Computed values

Within HSE06, RbKBi2F8 in C2/m, No. 12 is found to have a computed minimum direct energy gap of 6.135 eV.

As measured, unstrained ZnSe (wurtzite, P63mc) has a band gap of 2.83 eV. wurtzite zinc selenide (+3% strain applied along the [1-100] axis) was studied in HSE06, where its computed minimum direct energy gap equals 2.349 eV.

In experiments on MgZn2O3 (alloy, P63mc), the band gap is 3.99 eV (film, optical transmission). MgZn2O3 in I-4m2, No. 119 (-2.25% equibiaxial strain in (110)) was studied in HSE06, where its computed minimum direct energy gap equals 3.155 eV.

In experiments on N2 (Pa-3), the optical gap is 8.5 eV (film, 6 K, VUV absorption). α-N in Pa-3 (at 4.5 GPa) was studied in rVV10, where its computed minimum direct energy gap equals 6.391 eV.

Within r²SCAN, K4H2ClBr in P2/m, No. 10 ((001)-plane biaxial strain: +3%, cell clamped out of plane) is found to have a computed minimum direct energy gap of 4.064 eV.

Within HSEsol, MgCd3STe3 in Pm, No. 6 is found to have a computed minimum direct energy gap of 1.216 eV.

SnPb3F4Br4 in Cm was studied in GW (G0W0 from r²SCAN), where its computed minimum direct energy gap equals 3.736 eV.

GaAlB2N4 in Amm2, No. 38 (-1.5% equibiaxial strain in (001)) was studied in DD-r²SCANH, where its computed minimum direct energy gap equals 5.287 eV.

ordered NaCl0.5Br0.5 in R-3m, No. 166 was studied in DSH, where its computed minimum direct energy gap equals 7.310 eV.

In4GaP2Sb3 in R3m, No. 160 was studied in HISS, where its computed minimum direct energy gap equals 0.378 eV.

When unstrained MgCu2SiS4 (orthorhombic, Pmn21) is measured, the band gap is 3.2 eV. Within ωB97X, MgCu2SiS4 in I-42m, No. 121 (+2.25% equibiaxial strain in (001)) is found to have a computed minimum direct energy gap of 7.641 eV.

KLiCdS2 in I-4m2, No. 119 (same cell size and shape as KLiZnS2) was studied in r²SCAN+rVV10, where its computed minimum direct energy gap equals 2.787 eV.

Ge5Si7 in P3m1, No. 156 (same cell size and shape as Sn5Si7) was studied in HISS, where its computed minimum direct energy gap equals 0.681 eV.

Experimentally, SrZn2P2 (P-3m1) at ambient pressure has a smallest direct gap of 1.89 eV (powder, diffuse reflectance). Within HSE06@PBE, SrZn2P2 in P-3m1, No. 164 (at 12 GPa) is found to have a computed minimum direct energy gap of 2.143 eV.

Within MN15-L, NaMgAs in F-43m, No. 216 is found to have a computed minimum direct energy gap of 1.696 eV.

Within HSE12+SOC, ordered Ge0.75Si0.25 in P3m1, No. 156 is found to have a computed minimum direct energy gap of 0.874 eV.